- Ti2CrIr2CuGa2 (P-4m2), ε_[100] = +1%, uniaxial: PBEsol+DMFT long-time d-shell moment in the paramagnet (maximum over sites) 1.462 μ_B, largest instantaneous d-shell magnetic moment 2.392 μ_B, quasiparticle mass renormalization 2.163
- Co8NiAg (P3m1), +3% isotropic strain within the (11-20) plane: PBEsol a-axis lattice constant 2.554 Å, lattice constant c 20.88 Å, crystallographic density D_x 9.214 g/cm³, mean distance to the closest neighbouring atom 2.441 Å, shortest Ni nearest-neighbour distance 2.460 Å, distance from Ni to its farthest first-shell neighbor 2.554 Å
- Na2TaBr6 (Fm-3m): SevenNet-l3i5 (machine-learned potential) softest optical mode frequency at q = 0 (negative if unstable) -77.12 cm-1
- orthorhombic tridymite (SiO2) (C2221), sheared by +1.8% between the [001] and [100] axes: N12 (remark: doubtful) direction-averaged hole mass m_h (harmonic mean) 1.958 m_0
- NdIrSb (I41md): PBEsol formation enthalpy -0.73 eV atom⁻¹
- C10F8 (P21/c), ε_[010] = +2.4%, uniaxial: rVV10 computed bandgap energy 2.95 eV
- BeMgO2 (I-42d): PET-OMat-S (machine-learned potential) softest optical mode frequency at q = 0 (negative if unstable) 275.3 cm-1
- ordered CdSe0.5Te0.5 (P-4m2), uniaxial ε_[100] = +3%, ε_⊥ = 0: Stillinger-Weber (force field) (remark: without LO-TO splitting) highest optical phonon frequency at Γ 236 cm-1
- Ni2CoCuIn2 (P3m1): LDA electronic density of states near the Fermi level (within about 0.2 eV) 0.697 states/eV per atom, spin polarization ratio near the Fermi energy -2.86 %, maximum spin magnetic moment on a single atom 0.339 μ_B
- CaAu4In2 (I4/mmm): r2SCAN a-axis lattice constant 7.102 Å, lattice constant c 5.765 Å, crystallographic density D_x 12.08 g/cm³, mean distance to the closest neighbouring atom 2.862 Å
- ordered Ga0.5In1.5NSb (Pm): MVS computed bandgap energy 0.00 eV
- PbCoF4 (C2/m): DD-r²SCANH computed bandgap energy 5.95 eV
- CuInTe2 (Pmn21): PET-MAD-S 1.6 (machine-learned potential) arithmetic mean of the Voigt and Reuss shear moduli 16.96 GPa, isotropic Young's modulus in the Voigt–Reuss–Hill (VRH) scheme 45.17 GPa, ΔE relative to I-42d 49.38 meV atom⁻¹, Hill-averaged Poisson ratio 0.332, isotropic aggregate V_P 3.372 km/s, isotropic aggregate V_S 1.691 km/s; vs experiment: CuInTe2 (I-42d): longitudinal speed of sound = 3.52 km/s (at room temperature, by ultrasonic pulse-echo, on a polycrystal), transverse speed of sound = 1.85 km/s (at room temperature, by ultrasonic pulse-echo, on a polycrystal); CuInTe2 (chalcopyrite, I-42d): Young's modulus = 64 GPa (ultrasound); CuInTe2 (I-42d): Poisson's ratio = 0.313
- Be2PN3 (Cmc21): DD-RSH-CAM computed direct gap E_g,dir 7.521 eV
- Cs2LiRhF6 (P-3m1): PET-MAD-S 1.6 (machine-learned potential) formation enthalpy -2.68 eV atom⁻¹
- MnPd2Pt9 (P4/mmm): AM05 (remark: doubtful: it includes the strain energy of another functional's geometry) formation enthalpy -0.12 eV atom⁻¹
- C10H4N2S2 (P-1), +1% isotropic strain within the (010) plane: r²SCAN+D3(BJ) (remark: doubtful) average electron effective mass 2.17 m_0
- IrCo8 (I4/mmm), pressure: 12 GPa: r²SCAN-L magnetization M 1.52 Bohr magnetons per atom
- La2Pt2Pd4B (I4/mmm), +1% isotropic strain within the (001) plane: PET-MAD-S 1.6 (machine-learned potential) volume per atom 17.7 Å3/atom
- ordered GeS1.5Te0.5 (P3m1), keeping the Sn2S3Te lattice: r²SCAN+rVV10 mean distance to the closest neighbouring atom 2.579 Å, mean bond length between the Ge site and its 6 nearest neighbours 2.607 Å
- Mn3Sn (Fm-3m): WC (remark: not the ground state; doubtful) magnetization M 0.25 Bohr magnetons per atom
- ordered PbMg3Se2Te1.5S0.5 (Fmm2), -3% (001) biaxial strain, out-of-plane dimension fixed: r2SCAN average electron effective mass 0.40 m_0
- BaSbH (P1), -1.5% isotropic strain within the (010) plane: PBEsol mean in-plane stress σ_∥ (positive = tensile) -0.769 GPa
- W3Au (Pm-3n): HSE03 volume per atom 15.9 Å3/atom